DFT results

At the rev-vdW-DF2 level, CrPtS4 (P2/m, No. 10) (-1.5% [001] uniaxial strain) shows a total magnetic moment per atom of 0.40 μB/atom.
According to DFT-PBE, Si2CGe (R3m, No. 160) (under biaxial strain of +1% in the (0001) plane) has a length of lattice vector a of 3.493 angstrom, a lattice parameter c of 17.77 angstrom, a ρ_calc of 3.736 g/cm³, an average nearest-neighbor distance ⟨d_NN⟩ of 2.051 angstrom, a minimum distance from C to its nearest neighbors of 1.915 angstrom and a longest C bond length in the first coordination shell of 2.088 angstrom.
According to DFT-PBE, Ru3Rh (R-3m, No. 166) has an atomic volume of 13.9 Å3/atom.
At the DFT-PBEsol level, cadmium hafnate (Cm, No. 8) shows a ρ_calc of 9.169 g/cm³, an average nearest-neighbor distance ⟨d_NN⟩ of 2.098 angstrom, a length of lattice vector a of 13.48 angstrom, a lattice constant b of 3.261 angstrom, a lattice parameter c of 5.586 angstrom and a lattice angle β of the conventional cell of 90.69 degrees.
At the DFT-PBEsol level, InGaTe2 (I222, No. 23) (under biaxial strain of -1.2% in the (001) plane) shows an E(ε) − E(0) of 1.915 meV atom⁻¹ and an average in-plane stress (tensile positive) of -0.833 GPa.
Measurements on LuTaO4 (M'-type fergusonite, P2/a, P2/c) find a static permittivity of 16.2 (ceramic, 300 K, infrared reflectivity fit). At the DFT-PBEsol level, M-type lutetium orthotantalate (C2/c, No. 15) shows a static relative permittivity of 19.6.
At the DFT-PBEsol level, Ge2Si5C (Pmm2) shows an atomic volume of 18.0 Å3/atom.
At the DFT (r2SCAN) level, BaYCu2O5 (P4/mmm, No. 123) shows an atomic volume of 12.4 Å3/atom.